Simulation summary

With PBEsol, we obtain for TiRhCuSi2 (space group I-4m2) (on the lattice of ZrRhCuSi2) a ρλ along the c-axis of 15.72 10⁻¹⁶ Ω m².

With PET-OMat-S (machine-learned potential), we obtain for hexagonal CuZnGa (space group P-62m) a Voigt–Reuss–Hill shear modulus of 21.27 GPa, an isotropic Young's modulus in the Voigt–Reuss–Hill (VRH) scheme of 58.60 GPa, a C11 of 134.2 GPa, a C12 of 69.70 GPa, a C13 of 58.34 GPa and a C33 of 94.82 GPa.

Calculations on monoclinic In2GaAsPSb (space group Cm) with HISS yield an electron effective mass m* of 0.06 mₑ.

With DD-r²SCANH, we obtain for cubic RbMgCl3 ((110) in-plane biaxial strain of +0.5%) a calculated energy gap of 7.86 eV.

With LDA, we obtain for tetragonal POBr (space group P4/nmm) a calculated energy gap of 0.70 eV.

Calculations on rhombohedral In4Ga3P7 (space group R3m) with PET-OMAD-S (machine-learned potential) yield a compression modulus of 69 GPa.

With PBEsol, we obtain for rhombohedral CaPbF6 (space group R-3) (remark: doubtful: it relaxed to a cell whose proportions differ from the given one's by over 8%) a ΔHf of -2.69 eV per atom.

Calculations on trigonal Nb3Sn2S5Se5 (space group P3m1) with r²SCAN+rVV10 yield a density of states within about 0.4 eV of the Fermi energy of 0.383 states/eV per atom.

Calculations on orthorhombic Ga2Al3P4As (space group Imm2) ((010) in-plane biaxial strain of -1.2%) with GFN1-xTB (tight binding) yield a strain energy of 2.734 meV atom⁻¹ and a mean in-plane stress σ∥ (positive = tensile) of -1.692 GPa.

Calculations on orthorhombic ZrPtSi (space group Pnma) with r2SCAN yield a cell length a of 6.629 Å, a length of lattice vector b of 3.914 Å, a unit-cell parameter c of 7.566 Å, a crystallographic density Dx of 10.64 g cm⁻³ and an average nearest-neighbour interatomic distance of 2.579 Å. Measurements on ZrPtSi (Pnma) find a = 6.597, b = 3.902, c = 7.539 Å (quoted from experiment, on the paper's own axes).

With HSE06, we obtain for In3SbS2 (space group Immm) (at 0.5 GPa) (remark: without LO-TO splitting) a highest phonon wavenumber at q = 0 (without LO–TO splitting) of 191 cm⁻¹.

With PBEsol, we obtain for hexagonal TiN (space group P-6m2) (in the MoN lattice) a density of states within about 0.2 eV of the Fermi energy of 0.623 states/eV per atom, an average vF of 2.789 10⁵ m/s, a spin polarization ratio near the Fermi energy of 34.18 % and a largest local magnetic moment (spin contribution) of 0.454 μ_B.

With r2SCAN, we obtain for tetragonal BaMnGa2Ge (space group P4/mmm) ((100) in-plane biaxial strain of +2.4%) a density of states within about 0.2 eV of the Fermi energy of 0.427 states/eV per atom, a strain energy of 15.06 meV atom⁻¹ and a mean in-plane stress σ∥ (positive = tensile) of 4.532 GPa.

Calculations on cubic Zr6GaSb (space group Pm-3) with LAK yield a calculated energy gap of 0.00 eV.

Calculations on monoclinic CaIn2SiGe (space group C2/m) with rev-vdW-DF2 (remark: doubtful: it includes the strain energy of another functional's geometry) yield a ΔHf of -0.21 eV per atom.

Calculations on orthorhombic Nb3B4 (space group Immm) (shear strain of +3% between the [010] and [001] directions) with r2SCAN yield a density of states within about 0.2 eV of the Fermi energy of 0.285 states/eV per atom, a strain energy of 7.063 meV atom⁻¹ and a shearing stress (τ) of 7.191 GPa.